SnPt3S2Se6, freestanding sheet, -1.6% uniaxial strain along the shortest lattice vector by DFT (PBE) => conduction band minimum below the vacuum level 4.51 eV
WRh in P-6m2 by DFT (PBEsol) => lowest ω_opt(Γ) (< 0 if imaginary) 143.5 cm-1
Sc3V3N8 in P-6, #174 by DFT (PBE) => direction-averaged hole mass m_h (harmonic mean) 1.260 m₀
Mg2CdZn5O8 in Cm, #8, biaxial ε_∥ = -1%, (001) plane by DFT-LDA => atomic volume 11.8 Å³/atom
ZnWO3 in R-3c, +1.5% uniaxial strain along [11-20], other dimensions held by DFT (PBEsol) => mean NN distance 2.012 Å, shortest Zn nearest-neighbour distance 2.018 Å, distance from zinc to the furthest atom in its first coordination sphere 2.027 Å
Na2TlIn in F-43m, #216 by DFT (PBE) => stiffness matrix element C44 14.67 GPa, Poisson's ratio (Hill) 0.346
TiSi3O8 in P3, #143, under 1.5 GPa by HSE06 hybrid DFT => theoretical minimum direct band gap 6.245 eV
Be2TaVC2 in P-6m2, #187 by DFT (PBEsol) => ρ 8.919 g/cm3, mean NN distance 1.960 Å, lattice constant a 3.069 Å, c-axis length 6.253 Å, avg. NN distance at the C site (3 neighbors) 1.775 Å
Ge by MS2 => atomic volume 22.8 Å³/atom; vs lab value: volume = 22.63 Å³/atom (diffraction)
Hf3NbC4 in Pm-3m by DFT (PBE) => lowest ω_opt(Γ) (< 0 if imaginary) 155.1 cm-1
Cd5ZnSSe5 in Pm by DFT (PBE) => direction-averaged hole mass m_h (harmonic mean) 0.170 m₀
GeBiSbTe4 in C2/m, #12 by DFT (PBEsol) (remark: doubtful: it includes the strain energy of another functional's geometry) => E_f 0.00 eV atom⁻¹
PtPdSe2S2 in P2_1, #4, +3% strain applied along the [100] axis by rev-vdW-DF2 => atomic volume 21.0 Å³/atom
Cu2GaAlO4 in P-3m1, #164 by DFT (PBE) => stiffness matrix element C33 485.6 GPa, stiffness matrix element C44 33.80 GPa, Poisson's ratio (Hill) 0.313, polycrystalline longitudinal elastic wave velocity v_l 6.727 km s⁻¹, v_t (polycrystal) 3.509 km s⁻¹, Debye temperature from elastic constants 528.2 K
LiNO3 in R-3c, #167, +0.75% strain applied along the [11-20] axis by PET-MAD-S 1.6 (machine-learned potential) => atomic volume 9.5 Å³/atom
YAlN2 in I41/amd by DFT (PBEsol) => atomic volume 11.7 Å³/atom
GaAlBN3 in P3m1, at 3 GPa by DFT (PBEsol) => theoretical bandgap 3.32 eV
B11 ZrAg in P4/nmm, #129, biaxial ε_∥ = -1%, (100) plane by PET-OMAD-S (machine-learned potential) => atomic volume 19.3 Å³/atom; vs lab value: unstrained ZrAg (P4/nmm): volume = 19.85 Å³/atom (diffraction)
CuNb in Cmcm, #63 by DFT (PBEsol) => E_f 0.07 eV atom⁻¹
ordered Mg0.5Zn0.5O in R3m, #160 by rigid-ion Morse (force field) => atomic volume 11.9 Å³/atom
Sn2ZrNbO6 in Pmm2, #25, cell parameters taken from Ge2ZrNbO6 by DFT (PBEsol) => electronic density of states near the Fermi level (within about 0.2 eV) 0.204 states/eV per atom
Ag5BiS4Cl2 in Amm2, #38 by DFT (PBE) => atomic volume 24.4 Å³/atom
SnSSe in Imma, #74 by HSE06@PBE => theoretical bandgap 1.03 eV; vs lab value: SnSSe (alloy, P-3m1): band gap = 1.59 eV (nanostructure, diffuse reflectance)
BaSrHfZrO6 in F-43m, #216 by DFT (PBEsol) => ρ 6.910 g/cm3, mean NN distance 2.236 Å, lattice constant a 8.280 Å, avg. NN distance at the Zr site (6 neighbors) 2.080 Å